CrW2V13Ta4B16 [I4/m] by DFT-r2SCAN → atomic volume 10.3 A^3/atom
Ir2RuO6 [P4_2/mnm], double counting: fixed, bands: pbesol, kelvin: 600 by PBEsol+DMFT at 600 K with a fixed double counting, paramagnetic → charge gap of the paramagnetic DMFT solution 0.0 eV, effective mass enhancement from dynamical mean-field theory 1.19, γ_DMFT per f.u. 17.5 mJ/(mol K²), largest long-lived local moment along one axis in paramagnetic DMFT 0.41 μ_B, largest DMFT instantaneous on-site magnetic moment (z component) 1.51 μ_B
Al3MnEr2 [R-3m] by DFT-r2SCAN → shear modulus μ 64 GPa, Young's modulus (Y) 153 GPa
In2CoCuSe5 [P-1] by r2SCAN+rVV10 → net spin moment 0.00 Bohr magnetons per atom
V3Mg5O8 [Amm2] by the RPA on the spins' coupling (on r2SCAN+U's orbitals) → E_AFM − EFM (RPA) -198 meV per magnetic atom
AlMn2CrNb3Si2 [Amm2], (122) slab by DFT-r2SCAN → γ_surf 2.20 J m⁻²
Li2AgSiO4 [I-42m] by DFT-r2SCAN → calculated band gap Eg 0.31 eV
Ga2CdSb2Te [Imm2], (132) slab by DFT-r2SCAN → γ_surf 0.43 J m⁻²
Sr2LaScO5 [P21/c] by DFT-r2SCAN → net spin moment 0.00 Bohr magnetons per atom
ScVO3 [Pnma] by r2SCAN+U → density 4.62 g cm⁻³, formation energy with respect to competing phases 35 meV/atom
Pd9Mn9C2 [P4_2/m] by DFT-r2SCAN → atomic volume 14.2 A^3/atom
Nb5CuB3 [P3m1] by DFT-r2SCAN → density 7.33 g cm⁻³, formation energy with respect to competing phases 279 meV/atom, cohesive energy 6.39 eV/atom, DOS at the Fermi level 0.61 per eV per atom
Fe6Ca2O11 [R-3m], (20-25) slab by DFT-r2SCAN (remark: may be polar) → γ_surf 0.94 J m⁻²
MoNaSi2O6 [P-1] by DFT-r2SCAN → atomic volume 10.9 A^3/atom
PmTaBr8 [P2/c] by r2SCAN+rVV10 → atomic volume 32.9 A^3/atom
Rh2S3 [Pbcn] by DFT-r2SCAN → atomic volume 15.8 A^3/atom; vs experimental value: volume 15.54 Å³/atom (diffraction)
Zn2PdCo2 [P4_12_12] by r2SCAN+DMFT at 600 K with a fixed double counting, paramagnetic → charge gap of the paramagnetic DMFT solution 0.0 eV, largest DMFT instantaneous on-site magnetic moment (z component) 1.46 μ_B, largest long-lived local moment along one axis in paramagnetic DMFT 0.56 μ_B
Nb2TaMnS6 [P6_3/mcm] by r2SCAN+rVV10 → net spin moment 0.43 Bohr magnetons per atom
Ti2ScC2N [I4/mmm] by DFT-r2SCAN → bulk elastic modulus 239 GPa
Ni2PdSnO5 [Cm] by r2SCAN+U+rVV10 → atomic volume 12.3 A^3/atom
Fe5CuO8 [F-43m] by r2SCAN+U → largest site-resolved magnetic moment 3.92 μ_B, magnetic polarization J 1.17 T, energy of the lowest non-ferromagnetic order relative to the ferromagnetic state -100 meV per magnetic atom; vs experimental value: Cu0.5Fe2.5O4 (alloy, Fd-3m): saturation moment per atom 0.7 μB (saturation magnetization at 10 K)
Sc3Se3S [P-1] by r2SCAN+rVV10 → atomic volume 21.8 A^3/atom
InGe2 [P-3] by DFT-r2SCAN → atomic volume 24.6 A^3/atom
Zn3Hf [Cmcm] by DFT-r2SCAN → atomic volume 15.7 A^3/atom
InZn3N3 [P4_2/nmc] by DFT-r2SCAN → calculated band gap Eg 0.00 eV
Fe2Mn2Ho2Si2CN [C2/m] by DFT-r2SCAN → atomic volume 13.6 A^3/atom
Sn2MoO7 [P21/c] by r2SCAN+rVV10 → net spin moment 0.00 Bohr magnetons per atom
Sc4B3Bi [P3m1] by DFT-r2SCAN → atomic volume 17.7 A^3/atom
V12O29 [P1] by DFT-r2SCAN → heat of formation -2.48 eV/atom
Ni4HfAs4 [P4/m] by r2SCAN+rVV10 → density 8.94 g cm⁻³, formation energy with respect to competing phases 111 meV/atom, cohesive energy 4.70 eV/atom, DOS at the Fermi level 0.49 per eV per atom
Ni3Ti2ZrAs [Pmmn] by DFT-r2SCAN → density 7.36 g cm⁻³, formation energy with respect to competing phases 59 meV/atom, cohesive energy 5.23 eV/atom, DOS at the Fermi level 0.51 per eV per atom
tetragonal MnCuAs [P4/nmm] by r2SCAN+rVV10 → density 7.22 g cm⁻³, formation energy with respect to competing phases 55 meV/atom, cohesive energy 3.80 eV/atom, DOS at the Fermi level 0.15 per eV per atom